Formula, Space group, Case, Theory, Remark, Result, measured
Co₃SrGe₂, P6/mmm, "aluminum dopant on a germanium site, 1 in 12", r2SCAN, -, density of states N(E) averaged over approximately EF ± 0.4 eV 0.804 states/eV per atom, -
TaAs, I41md, "Pt substituting for Ta, 1 in 18", SevenNet-l3i5 (machine-learned potential), -, energy of substitution 1.3 eV, -
ordered K₁.₅Na₀.₅CuP, Pm, "cesium dopant on a potassium site (site 2 of 3), 1 in 12", PET-MAD-S 1.6 (machine-learned potential), -, energy of substitution 0.5 eV, -
ordered GaAs₀.₇₅Sb₀.₂₅, I4̄2m, "neutral gallium vacancy defect, 40-atom cell", HSE06, -, calculated width of the largest electronic gap close to EF 0.674 eV; calculated energy gap between occupied and unoccupied states 0.000 eV, "GaAs0.75Sb0.25 (alloy, F-43m): band gap = 1.08 eV (film, 300 K, photoemission)"
Pt6Cu5Sb, -, "(001) film, about 12 Å thick (on the ordered crystal's own axes), with Au for the outermost Cu", PBEsol, -, E_vac − EF 5.5 eV, -
Au5CuBi, P4/mmm, "Ag substituting for Cu, 1 in 4", PBEsol, -, density of states N(E) averaged over approximately EF ± 0.4 eV 0.355 states/eV per atom, -
Pt₂Mo(100) surface, Immm, 9.6 Å film, r2SCAN, -, E_vac − EF 4.6 eV, -
PrC₃O₆H₃, R3m, -, r2SCAN, -, maximum site-projected spin moment 1.936 μB, -
CdCl2-type cadmium(II) bromide, R3̄m, -, PBEsol+D3, -, calculated smallest valence-to-conduction band gap at the same k-point 2.827 eV, optical gap = 4.96 eV (lowest exciton absorption band)
RbNaTlBi, -, "(11-20) film, about 11 Å thick (on the ordered crystal's own axes)", HSE06, -, calculated smallest valence-to-conduction band gap at the same k-point 1.107 eV, -
ordered Ga₀.₅Al₀.₅As₀.₁₂₅Sb₀.₈₇₅, P1, "neutral aluminum vacancy defect (site 3 of 4), 32-atom cell", PBEsol, -, calculated energy gap between occupied and unoccupied states 0.000 eV, -
V3Pd2, I4/mmm, "neutral Pd vacancy, 25-atom cell, V-rich", r2SCAN, -, formation enthalpy 1.5 eV, -
Rb₂H₂SeO₂Cl₄, Cmc2₁, "neutral interstitial lithium atom, 44-atom cell", DD-RSH-CAM, -, calculated energy gap between occupied and unoccupied states 4.025 eV; cell spin magnetic moment 1 μB; maximum site-projected spin moment 0.243 μB, -
ZnNi₄O₅(001) surface, Immm, 14.6 Å film, HSE06, not the ground state, E_vac − E_VBM 5.1 eV, -
Ag₂Au₇, P3̄1m, -, EAM (force field), -, lowest zone-center optical phonon frequency (negative if imaginary) 45.61 cm-1, -
W₃V₄, I4/mmm, -, r²SCAN+SOC, -, density of states N(E) averaged over approximately EF ± 0.4 eV 1.023 states/eV per atom, -